First-principles data

- yuanjiangite (AuSn): r²SCAN E<sub>form</sub> -0.15 eV per atom [lab value: formation enthalpy = -30.5 kJ/mol (at 273 K, by metal solution calorimetry)]
- CoRh [C2/m]: PBE E<sub>form</sub> 0.07 eV per atom
- Ba<sub>2</sub>Bi<sub>2</sub>Te<sub>5</sub> [P-3m1]: optB88-vdW E<sub>form</sub> -0.67 eV per atom
- PbZnS<sub>2</sub> [P-6m2]: rVV10 E<sub>form</sub> -0.53 eV per atom
- W<sub>3</sub>Mo<sub>5</sub>N<sub>8</sub> [Cm]: vdW-DF-cx (remark: doubtful: it includes the strain energy of another functional's geometry) E<sub>form</sub> -0.58 eV per atom
- Sc<sub>3</sub>V<sub>3</sub>N<sub>8</sub> [P-6]: PBE E<sub>form</sub> -1.03 eV per atom
- AlGa<sub>2</sub>As<sub>3</sub> [Imm2]: MACE-MPA-0 (machine-learned potential) E<sub>form</sub> -0.40 eV per atom
- Be<sub>12</sub>Zr [I4/mmm]: PET-OMAD-S (machine-learned potential) E<sub>form</sub> -0.17 eV per atom
- CuCo<sub>2</sub>AuSn<sub>2</sub> [P-3m1]: r²SCAN (remark: doubtful: it includes the strain energy of another functional's geometry) E<sub>form</sub> 0.24 eV per atom
- VWN [P4/nmm]: PET-OMAD-S (machine-learned potential) E<sub>form</sub> -0.48 eV per atom
- Ge<sub>11</sub>C [Cm]: PET-OMAD-S (machine-learned potential) E<sub>form</sub> 0.19 eV per atom
- LiTaS<sub>3</sub> [R3c]: PBEsol E<sub>form</sub> -1.01 eV per atom
- AuSb4 [Ccce]: r²SCAN E<sub>form</sub> 0.16 eV per atom
- Sb2SiO5 [Imm2]: MACE-MPA-0 (machine-learned potential) (remark: doubtful: it includes the strain energy of another functional's geometry) E<sub>form</sub> -1.46 eV per atom
- YLuO<sub>3</sub> [P3m1]: AM05 E<sub>form</sub> -3.55 eV per atom
- ZrSiC<sub>2</sub> [P3m1]: MACE-MPA-0 (machine-learned potential) E<sub>form</sub> 0.00 eV per atom
- Zr<sub>3</sub>O [P6<sub>3</sub>22]: LDA (remark: doubtful: it includes the strain energy of another functional's geometry) E<sub>form</sub> -1.61 eV per atom
- Ge<sub>2</sub>SbAuTe<sub>5</sub> [P3m1]: SCAN (remark: doubtful: it includes the strain energy of another functional's geometry) E<sub>form</sub> -0.04 eV per atom
- W6AlSiC4 [P-6m2]: PBEsol E<sub>form</sub> 0.10 eV per atom
- Hf<sub>2</sub>SiN<sub>4</sub> [Cc]: PBEsol E<sub>form</sub> -1.50 eV per atom
- rock-salt BaS: PET-OMAD-S (machine-learned potential) E<sub>form</sub> -2.11 eV per atom [lab value: formation enthalpy = -460 kJ/mol (298 K)]
- W3MoO12 [P4/mmm]: LDA E<sub>form</sub> -2.41 eV per atom
- Nb2AsP [Cc]: SCAN (remark: doubtful: it includes the strain energy of another functional's geometry) E<sub>form</sub> -0.91 eV per atom
- Li2TaNbO6 [R3], R3 order with 60% unlike pairs: MACE-MPA-0 (machine-learned potential) E<sub>form</sub> -2.67 eV per atom
- half-Heusler ScAuSn: PET-OMAD-S (machine-learned potential) E<sub>form</sub> -0.83 eV per atom
- 2H-SiC [P63mc], started as wurtzite: PBEsol E<sub>form</sub> -0.27 eV per atom [lab value: SiC (cubic, beta, F-43m): formation enthalpy = -65.3 kJ/mol (298.15 K)]
- InAgO [P4<sub>2</sub>22]: r²SCAN E<sub>form</sub> -0.34 eV per atom
- PtCuGe2 [Pnnm]: PET-OMat-S (machine-learned potential) E<sub>form</sub> -0.23 eV per atom
- Na3Ag2Cl5 [C2/m]: PBE E<sub>form</sub> -1.28 eV per atom
- AlGa<sub>3</sub>Sb<sub>4</sub> [Cm]: LDA E<sub>form</sub> -0.11 eV per atom
- In5Ga3 [Pmmm]: revPBE+D3(BJ) (remark: doubtful: it includes the strain energy of another functional's geometry) E<sub>form</sub> 0.03 eV per atom
- Sr<sub>4</sub>GeBr<sub>4</sub> [P-43m]: LDA E<sub>form</sub> -1.62 eV per atom